First-principles data

Formula; Space group; System; experimental value; Method; Remark; Result
VCl2; C2/m, No. 12; -3% biaxial strain in the (001) plane, other dimensions held; -; PBE+D3(BJ); doubtful; hole mass (harmonic mean over directions) 6.258 m_e
In2ZrN2S2; P-6m2, No. 187; -; -; HSE; -; computed band gap 0.0 eV
InGaAsSb; Pmm2; -1.5% uniaxial strain along [010]; -; GGA-PBEsol; -; volume 28 Å³ per atom
Na4Br3Cl; Pm-3m, No. 221; at 1.5 GPa; -; rev-vdW-DF2; -; computed smallest direct gap 4.502 eV
BaSr2Ti3O9; P-3m1; -; -; GGA-PBEsol; doubtful; hole mass (harmonic mean over directions) 1.126 m_e
KMn3TaO9; Pmn21, No. 31; -; -; PBE+U; -; net magnetic moment 0.6 μB per atom
Mg3SeTe2; P-3m1; -; -; MACE-MPA-0 (machine-learned potential); -; volume 25 Å³ per atom
KTiO3; P4mm, No. 99; -; -; MACE-MPA-0 (machine-learned potential); -; formation energy -2.4 eV per atom
TiNb2CN2; I4mm, No. 107; +4.5% shear strain between [001] and [100]; -; PET-OMat-S (machine-learned potential); -; "energy relative to the unstrained cell 7.644 meV/atom; shear stress 5.053 GPa"
PbTi2SnO6; P4/mmm; -; -; r²SCAN; -; volume 12 Å³ per atom
SnSiO4; P-3m1, No. 164; -; -; GGA-PBE; -; mean electron effective mass 0.43 electron masses
trigonal Se; -; +3.6% biaxial strain in the (11-20) plane; -; r²SCAN+rVV10; -; "energy relative to the unstrained cell 11.84 meV/atom; mean in-plane stress, positive in tension 1.994 GPa"
Mg2YCP; P4mm; -; -; PET-OMAD-S (machine-learned potential); -; "elastic constant C44 53.00 GPa; Poisson's ratio (Hill average) 0.236; longitudinal speed of sound in a polycrystal 6.594 km/s; transverse speed of sound in a polycrystal 3.875 km/s; elastic Debye temperature 489.9 K"
LaZn3Si2; P6/mmm, No. 191; -; -; GGA-PBEsol; -; volume 18 Å³ per atom
L10 PdFe; -; -; PdFe (alloy, Fm-3m): saturation moment per atom 1.685 μB (magnetic induction); GGA-PBE; -; net magnetic moment 1.6 μB per atom
MgHf2O5; Cmcm, No. 63; at 5 GPa; -; GGA-PBEsol; doubtful; mean electron effective mass 0.50 electron masses